First-principles data

With r2SCAN+D3(BJ), we obtain for Hf2S3Se (space group C2/m) a hole conductivity effective mass (directional harmonic mean) of 0.347 m_e.
With WC, we obtain for Ir2RhCu (space group P4mm) a density of electronic states g(E) within roughly 0.2 eV on either side of the Fermi level of 0.737 states/eV per atom and an avg. Fermi velocity vF of 4.763 10⁵ m/s.
With optPBE-vdW, we obtain for V2Fe3Al (space group P4/mmm) a magnetization M of 0.14 μ_B/atom.
With r2SCAN, we obtain for PdPtGeSi (space group Pmc21, orthorhombic) a ΔHf of -0.51 eV atom⁻¹.
With PBEsol, we obtain for α-CdSO4 (space group Pmn21, orthorhombic) (external pressure of 2 GPa) an incompressibility of 79 GPa.
Calculations on LiCl (space group P63/mmc, hexagonal) with r2SCAN yield a cell volume per atom of 19.6 Å3/atom. As measured, LiCl (Fm-3m) has a volume of 17.00 Å³/atom (diffraction).
With r2SCAN, we obtain for V6Nb (space group R-3) a lowest zone-centre optic mode frequency (negative when imaginary) of 118.0 cm^-1.
Calculations on Sr2ZnAl (space group R3m, rhombohedral) with vdW-DF2 yield a ΔHf of -0.27 eV atom⁻¹.
Calculations on Cu3Sn (space group P63/mmc, hexagonal) (+1.5% equibiaxial strain in (11-20)) with r2SCAN yield a relative change in the (11-20) interplanar spacing of -1.917 %.
Calculations on Cs3TaO2S2 (space group Imm2, orthorhombic) (external pressure of 1 GPa) with r2SCAN yield a maximum first-shell O–neighbour separation r_max of 1.804 Å and a volumetric change of -9.455 %.
Calculations on In3BP4 (space group Amm2) with GFN1-xTB (tight binding) yield a cell volume per atom of 22.7 Å3/atom.
Calculations on wurtzite SiGe (external pressure of 4 GPa) with GFN1-xTB (tight binding) (remark: without LO-TO splitting) yield a highest phonon wavenumber at q = 0 (without LO–TO splitting) of 362 cm^-1. As measured, Si0.5Ge0.5 (diamond-type random alloy, Fd-3m) has a highest zone-centre phonon of 490 cm⁻¹ (film, 300 K, Raman scattering).